Computed values

Na2Ca3AgAs3 (Amm2, #38); DFT-HSE06; calculated band gap 1.15 eV
gallium(III) arsenate (GaAsO4) (C2221, #20); DFT-HSE06; calculated band gap 5.50 eV
NaScCr2O8 (I-4m2, #119); DFT-HSE06; calculated band gap 3.24 eV
cristobalite-type BPO4 (I-4); DFT-HSE06; calculated band gap 9.53 eV
Sb2SiO5 (C2/c, #15); DFT-r2SCAN; calculated band gap 3.92 eV
Na2PbCl6 (P312); DFT-HSE06; calculated band gap 2.55 eV
MgAl2As2S4 (P-3m1); DFT-HSE06; calculated band gap 2.14 eV
NaLiZnSe2 (I-4m2, #119); DD-r²SCANH with spin-orbit coupling; calculated band gap 3.01 eV
CaZn4Se4S (Imm2, #44); DFT-HSE06; calculated band gap 2.35 eV
Si2PF11 (P3m1, #156); r²SCAN+rVV10; calculated band gap 6.25 eV
Cs2HgTiF6 (Fm-3m, #225); DFT-HSE06; calculated band gap 3.24 eV
AgBr (P-3m1); vdW-DF-cx; calculated band gap 1.09 eV [measured: AgBr (Fm-3m): band gap 2.5 eV (powder, UV-vis diffuse reflectance)]
NaHgAs (P4/nmm, #129); DFT-r2SCAN; calculated band gap 0.00 eV
Sr5Au2O8 (I4/mmm, #139); DFT-r2SCAN; calculated band gap 1.73 eV
zinc hexafluorostannate (ZnSnF6) (R-3, #148); DFT-HSE06; calculated band gap 6.37 eV
BaAc2Te4 (I-42d, #122); r²SCAN+rVV10; calculated band gap 1.92 eV
germanium(II) bromide (GeBr2) (R-3m, #166); r²SCAN+D4; calculated band gap 2.49 eV
BaHf2SnO6 (R3m, #160); DFT-HSE06; calculated band gap 4.37 eV
scheelite-type sodium technetate(VII) (I41/a, #88); DD-r²SCANH with spin-orbit coupling; calculated band gap 5.64 eV
SrCu2CdCl6 (P312); DFT-HSE06; calculated band gap 3.51 eV
NaCaAs (P-62m, #189); GW (G0W0@r²SCAN); calculated band gap 2.07 eV
silver antimony diselenide (AgSbSe2) (Fd-3m, #227); DFT-HSE06; calculated band gap 0.56 eV [measured: AgSbSe2 (Fm-3m): band gap 0.58 eV (298 K)]
KLiZnTe2 (I-4m2, #119); DD-r²SCANH with spin-orbit coupling; calculated band gap 2.71 eV
thorium oxide sulfide (ThOS) (P4/nmm, #129); r²SCAN+rVV10; calculated band gap 1.46 eV [measured: band gap 2.22 eV (single crystal, single-crystal optical absorption)]